perovskite BaUS3: theory against experiment

Volume: expt.: 27.70 Å³/atom (100 K, diffraction) | calculated: DFT (PBE) 28.19 Å³/atom; r2SCAN meta-GGA 28.48 Å³/atom; r2SCAN+rVV10 28.08 Å³/atom
Density: expt.: 5.6 g/cm³ (GdFeO3 type, X-ray density, X-ray powder diffraction) | calculated: DFT (PBE) 5.55 g/cm³; r2SCAN meta-GGA 5.49 g/cm³; r2SCAN+rVV10 5.58 g/cm³